Q: What does HSE06+D3 give for vanadium monoxide (VO) [Pmmn]?
A: The V/N is 9.4 Å^3/atom.
Measurements on VO (Fm-3m) find a volume of 8.57 Å³/atom (diffraction).